DFT results

compound, symmetry, system, measured, method, remark, result
beta-Si3N4, P6_3/m, +1.12% shear deformation between [0001] and [1-100], "unstrained Si3N4 (beta, P63/m): highest zone-centre phonon 1045 cm⁻¹ (ceramic, 300 K, micro-Raman)", PBEsol, without LO-TO splitting, highest-frequency Γ mode without LO–TO splitting 1040 1/cm
ZrTe, P-6m2, -1.5% uniaxial strain along [11-20], -, CHGNet 0.3.0 (machine-learned potential), doubtful: it relaxed to a cell whose proportions differ from the given one's by over 8%, strain energy Es 1.198 meV atom⁻¹; uniaxial stress (tension positive) -0.976 GPa
AuLiCuPSe4, I-4, uniaxially strained by +1% along [001], -, SCAN0, -, V/N 22 Å^3/atom
YGaP2, P-4m2, -, -, r2SCAN, -, theoretical smallest direct gap 0.754 eV